Formula; Symmetry; Case; Method; Remark; Computed band gap [eV]; expt.
InGaSe2; P-3m1; -; optB88-vdW; -; 0.17; -
Re2MoO9; P4/mmm; -; HSEsol; -; 0.00; -
CdHgSSe; R3m; -; WC; -; 0.00; -
BaBrI; F-43m; at a pressure of 4 GPa; GW (G₀W₀@LDA); -; 5.72; BaBrI (Pnma) at ambient pressure: band gap = 5.58 eV (measured exciton peak)
SrCa3F8; Pm-3m; -; r2SCAN; -; 7.81; -
wurtzite AlAs; P63mc; +3.6% biaxial strain in the (10-10) plane; GW (G₀W₀@PBE); -; 1.84; unstrained AlAs (F-43m): band gap = 2.17 eV (300 K, indirect)
cadmium aluminum sulfide; I-4; -; LDA; -; 2.89; band gap = 3.82 eV (single crystal, 295 K, transmittance and reflectance)
elemental selenium; P3121; -1% uniaxial strain parallel to [11-20]; r2SCAN+D3(BJ); doubtful: it relaxed to a cell whose proportions differ from the given one's by over 8%; 1.06; unstrained Se (hexagonal, P3121): band gap = 1.74 eV (300 K)
zirconium(I) chloride; R-3m; -; PBE+D2; -; 0.00; -
Ru4Ge3Si; R3; -; r2SCAN; -; 0.18; -
vanadium oxymonochloride; -; sheet, isotropic in-plane strain of -2.4%; LDA; -; 0.00; -
ScSbSe3; R3m; at a pressure of 8 GPa; r2SCAN; -; 0.69; -
K2AgSbBr6; Fm-3m; at a pressure of 2 GPa; HSE06@PBE; -; 1.37; -
InGaAl2N4; Cm; -; HSE06@PBE; -; 2.93; -
ZrTiGe2; R-3m; -0.8% uniaxial strain along [0001]; PBE; -; 0.00; -
Sc2BiAlO6; R3; +2.25% shear strain between [11-20] and [0001]; r2SCANh; -; 3.59; -
Fe3Ni2; P4/mmm; (100) in-plane biaxial strain of +1.5%; PBE; -; 0.00; -
Y2HfNbO7; Cm; -; HSEsol; -; 0.00; -
wurtzite magnesium monoxide; P63mc; -; GW (G₀W₀@PBE); -; 5.61; MgO (rock-salt, Fm-3m): band gap = 7.8 eV (approximate)
ScPb2SbO6; P4/mmm; +3.6% (100) biaxial strain, out-of-plane dimension fixed; optB88-vdW; -; 2.10; -
Ta2SiGe; Pmmm; at a pressure of 3 GPa; LDA; -; 0.00; -
SnGe3S4; Pm; -0.5% uniaxial strain parallel to [100]; optB88-vdW; -; 0.42; Ge0.75Sn0.25S (Pnma): band gap = 1.4 eV (nanostructure, diffuse reflectance)
α-quartz silicon(IV) oxide; P3121; (0001) in-plane biaxial strain of -2%; PBE; -; 5.86; unstrained SiO2 (quartz, P3121): band gap = 9.0 eV (approximate)
B3N2P; Imm2; -; GW (G₀W₀@PBE); -; 1.77; -
InNbO4; P-4m2; -; PBE0@PBE; -; 4.68; -
InGa2AlO6; R3; +1% uniaxial strain parallel to [0001]; mBJ; -; 4.30; -
Sr2TiSnO6; I4/m; (100) in-plane biaxial strain of -3%; PBEsol; -; 3.29; -
NaBaZrBiO6; F-43m; -; PBE0@PBE; -; 3.81; -
GeSi3; Fmm2; -; PBE; doubtful: the gap is so narrow that the bands may be crossed or inverted; 0.12; -
CaZn2Sb2; P-3m1; -; PBE; -; 0.00; band gap = 0.26 eV (polycrystal, thermal gap from the Seebeck maximum)
GaAl4P5; I-4m2; (001) in-plane biaxial strain of +0.5%; AM05; -; 1.45; -
Hg4SeTe3; P-43m; -1.2% uniaxial strain along [111]; PBE+D3; -; 0.00; -